Calculations on NiCu3 (#47) with r²SCAN+rVV10 yield a DOS within ~0.2 eV of E_F of 0.499 states/eV per atom and a ⟨v_F⟩ of 4.963 10⁵ m/s.
With PET-OMat-S (machine-learned potential), we obtain for MgCuPtAl (#216) a lowest optical-branch frequency at the BZ center (negative for an imaginary mode) of 99.42 cm⁻¹.
With MACE-MPA-0 (machine-learned potential), we obtain for RbAuS (#187) a compression modulus of 35 GPa.
With HISS, we obtain for Al6PAs3Sb2 (#156) (at the lattice parameters of Ga6PAs3Sb2) a computed E_g (direct) of 1.532 eV.
Calculations on Sn2Se (Cmcm) (at 2 GPa) with rVV10 yield a mean atomic volume of 32.0 Å³/atom.
With LDA, we obtain for Ba4CuZn (#123) a DOS within ~0.2 eV of E_F of 1.188 states/eV per atom.
With PBEsol, we obtain for AgMn2InTe4 (I-42m) (+0.75% biaxial strain in the (001) plane) (remark: without LO-TO splitting) a highest-frequency Γ mode without LO–TO splitting of 201 cm⁻¹.
With r²SCAN+rVV10, we obtain for 4H-tin(IV) selenide (#186) a mean atomic volume of 26.3 Å³/atom. In experiments on SnSe2 (P-3m1), the volume is 25.73 Å³/atom (diffraction).
With r²SCAN, we obtain for fluorite-type PtAl2 (Fm-3m) (+1.2% uniaxial strain along [111]) a DOS within ~0.2 eV of E_F of 0.379 states/eV per atom, a ⟨v_F⟩ of 10.33 10⁵ m/s, an energy relative to the unstrained structure of 1.133 meV atom⁻¹ and a uniaxial normal stress (compression negative) of 1.703 GPa.
Calculations on Mg5STe4 (#119) with PBEsol yield a conduction-band effective mass of 0.20 m₀.
With rVV10, we obtain for palladium(IV) oxide (#164) (remark: doubtful: it relaxed to a cell whose proportions differ from the given one's by over 8%) a mean atomic volume of 11.6 Å³/atom.
Calculations on ScHfS (#129) with SOGGA11 yield an enthalpy of formation of -1.27 eV atom⁻¹.